- KSnSb [P6_3mc]: LDA+SOC (remark: doubtful: the gap is so narrow that the bands may be crossed or inverted) calculated band gap Eg 0.08 eV; vs experiment: band gap = 0.54 eV (powder, diffuse reflectance)